DFT results

* Co4NbTi [F-43m], zirconium substitutional on niobium, 1 of 4 replaced: DFT (PBE) unit cell dimension a 6.706 Å, average distance from the impurity site to the 16 nearest atoms 2.847 Å, per-atom volume change ΔV/V0 1.102 %
* C15 Cr2Nb, tantalum substitutional on niobium, 12.5% Ta-doped: DFT (PBEsol) unit cell dimension a 6.863 Å, average distance from the impurity site to the 16 nearest atoms 2.874 Å, per-atom volume change ΔV/V0 -0.067 %
* SnTi2Ba3O9 [Cmmm]: DFT (PBE) unit cell dimension a 5.761 Å, b-axis length 17.28 Å, c-axis length 4.088 Å, D_calc 6.287 g/cm^3, nearest-neighbor distance averaged over all atoms 2.174 Å, average distance d_avg from Ti to the 6 nearest atoms 2.018 Å
* hexagonal Rb3Sb, selenium substitutional on antimony, 1 of 6 replaced: DFT (PBEsol) unit cell dimension a 6.264 Å, c-axis length 11.14 Å, average distance from the impurity site to the 11 nearest atoms 3.908 Å, per-atom volume change ΔV/V0 -0.679 %
* Pb4SnS4Se [R3m], Sb substituting for Pb (site 3 of 4), 8.33% Sb: DFT (PBE) unit cell dimension a 4.216 Å, c-axis length 52.52 Å, average distance from the impurity site to the 6 nearest atoms 2.892 Å, per-atom volume change ΔV/V0 -0.657 %
* 4H hexagonal Ag, substitutional indium dopant (site 1 of 2), 1 of 36 replaced: DFT (LDA) unit cell dimension a 2.836 Å, c-axis length 9.292 Å, average distance from the impurity site to the 12 nearest atoms 2.859 Å, per-atom volume change ΔV/V0 0.661 %
* wurtzite ZnS [P63mc], gold substitutional on zinc, 12.5% Au-doped: DFT (PBEsol) unit cell dimension a 3.785 Å, c-axis length 6.297 Å, average distance from the impurity site to the 4 nearest atoms 2.419 Å, per-atom volume change ΔV/V0 1.405 %
* Zn3MgO4 [Pm]: DFT (PBE) unit cell dimension a 5.261 Å, b-axis length 3.292 Å, c-axis length 5.678 Å
* ZnSiN2 [P3m1]: DFT (PBEsol) unit cell dimension a 3.047 Å, c-axis length 5.205 Å
* O1-CoO2, chlorine substitutional on oxygen, 1 of 18 replaced: r2SCAN+D3(BJ) unit cell dimension a 2.803 Å, c-axis length 4.653 Å, average distance from the impurity site to the 3 nearest atoms 2.237 Å, per-atom volume change ΔV/V0 10.47 %
* IrRh3O8 [C2/m]: DFT (PBE) unit cell dimension a 9.067 Å, b-axis length 6.259 Å, c-axis length 4.535 Å
* CsCNS [Pnma], gallium substitutional on carbon, 1 of 8 replaced: DFT (PBEsol) unit cell dimension a 8.301 Å, b-axis length 6.180 Å, c-axis length 8.183 Å, average distance from the dopant site to its nearest neighbor 1.787 Å, per-atom volume change ΔV/V0 2.219 %
* Mo2WTaP4 [Pmm2], arsenic substitutional on phosphorus (next to 2 Mo and 4 W), with 25% arsenic and -0.8% equibiaxial strain parallel to (001) in the ordered crystal's frame: DFT (PBE) unit cell dimension a 3.201 Å, b-axis length 3.234 Å, c-axis length 11.68 Å, average distance from the impurity site to the 6 nearest atoms 2.557 Å, per-atom volume change ΔV/V0 2.263 %
* Ge3Si7 [Cm], B substituting for Si (site 2 of 7), 1 in 21: DFT (PBE) unit cell dimension a 6.751 Å, b-axis length 3.900 Å, c-axis length 15.97 Å, average distance from the impurity site to the 4 nearest atoms 2.122 Å, per-atom volume change ΔV/V0 -2.894 %
* NbSiC2 [R3m], Al substituting for Si, 25% Al: DFT (PBEsol) unit cell dimension a 3.234 Å, c-axis length 16.36 Å, average distance from the impurity site to the 4 nearest atoms 2.032 Å, per-atom volume change ΔV/V0 1.808 %
* SnTaS4 [P2/m]: PBE+D3(BJ) unit cell dimension a 5.627 Å, b-axis length 3.514 Å, c-axis length 6.462 Å, D_calc 5.562 g/cm^3, nearest-neighbor distance averaged over all atoms 2.488 Å, angle between the a and c axes of the conventional cell 90.92 deg
* ZnSe [I-4m2]: DFT (r2SCAN) unit cell dimension a 4.007 Å, c-axis length 5.661 Å, D_calc 5.274 g/cm^3, nearest-neighbor distance averaged over all atoms 2.453 Å, average distance d_avg from Se to the 4 nearest atoms 2.453 Å [measured: ZnSe (F-43m): density = 5.26 g/cm³ (theoretical density)]
* Al2PSb [P-4m2], silicon substitutional on aluminum, 1 of 16 replaced: DFT (PBE) unit cell dimension a 4.146 Å, c-axis length 5.828 Å, average distance from the impurity site to the 4 nearest atoms 2.501 Å, per-atom volume change ΔV/V0 -0.370 %
* InAs [R-3m], Sn substituting for In, under +0.8% of biaxial strain in the (111) plane, 25% Sn: DFT (PBEsol) unit cell dimension a 4.030 Å, c-axis length 9.755 Å, average distance from the impurity site to the 6 nearest atoms 2.839 Å, per-atom volume change ΔV/V0 0.504 %
* Sb4SeTe5 [P2/m]: PBE+D3(BJ) unit cell dimension a 7.312 Å, b-axis length 4.229 Å, c-axis length 10.19 Å, D_calc 6.527 g/cm^3, nearest-neighbor distance averaged over all atoms 3.003 Å, angle between the a and c axes of the conventional cell 103.6 deg
* Zr3Hf [P63/mmc]: DFT (PBEsol) unit cell dimension a 6.354 Å, c-axis length 5.090 Å, D_calc 8.438 g/cm^3, nearest-neighbor distance averaged over all atoms 3.134 Å, minimum nearest-neighbour distance 3.134 Å
* Al5P3As2 [I-4m2], silicon substitutional on aluminum (next to 4 As), 1 of 25 replaced: DFT (r2SCAN) unit cell dimension a 3.920 Å, c-axis length 27.74 Å, average distance from the impurity site to the 4 nearest atoms 2.371 Å, per-atom volume change ΔV/V0 -0.637 %
* In4CdZnS8 [I-4m2], tin substitutional on indium, 1 of 8 replaced: DFT (PBEsol) unit cell dimension a 7.603 Å, c-axis length 10.75 Å, average distance from the impurity site to the 6 nearest atoms 2.655 Å, per-atom volume change ΔV/V0 0.728 %
* AuPd [R-3m], gallium substitutional on gold, 1 of 16 replaced: DFT (PBEsol) unit cell dimension a 2.825 Å, c-axis length 13.57 Å, average distance from the impurity site to the 12 nearest atoms 2.773 Å, per-atom volume change ΔV/V0 -0.606 %
* rock-salt ZrN [Fm-3m]: DFT (PBEsol) unit cell dimension a 4.554 Å [measured: a = 4.619 Å (cubic)]
* LaLuTe6, two-dimensional (2D) nanosheet, +2.4% in-plane biaxial strain: DFT (PBEsol) unit cell dimension a 4.410 Å, thickness between the outermost atoms 8.997 Å
* 1T-SnSe2: PBE+D3(BJ) unit cell dimension a 3.835 Å, c-axis length 5.998 Å, D_calc 6.015 g/cm^3, nearest-neighbor distance averaged over all atoms 2.727 Å, average interlayer distance d 5.998 Å [measured: a = 3.811 Å (CdI2 type (C6)), density = 6.01 g/cm³ (trigonal)]
* Ga3In2Sb5 [R3m]: DFT (PBEsol) unit cell dimension a 4.440 Å, c-axis length 54.41 Å
* Mo2S2SeTe [P3m1]: PBE+D3(BJ) unit cell dimension a 3.261 Å, c-axis length 12.63 Å
* RuAs4 [P21/c]: DFT (r2SCAN) unit cell dimension a 5.050 Å, b-axis length 5.048 Å, c-axis length 7.514 Å, D_calc 7.051 g/cm^3, nearest-neighbor distance averaged over all atoms 2.425 Å, angle between the a and c axes of the conventional cell 99.77 deg
* Sn2Na6S7 [C2/c]: DFT (PBE) unit cell dimension a 9.552 Å, b-axis length 10.81 Å, c-axis length 15.33 Å, angle between the a and c axes of the conventional cell 105.0 deg [measured: a = 9.395, b = 10.719, c = 15.671 Å (structure determination, on the paper's own axes)]
* hcp Hf: DFT (PBE) unit cell dimension a 3.201 Å, c-axis length 5.054 Å, D_calc 13.22 g/cm^3, nearest-neighbor distance averaged over all atoms 3.131 Å, minimum nearest-neighbour distance 3.131 Å [measured: a = 3.2, c = 5.08 Å (hcp), density = 13.31 g/cm³ (hexagonal, 298 K)]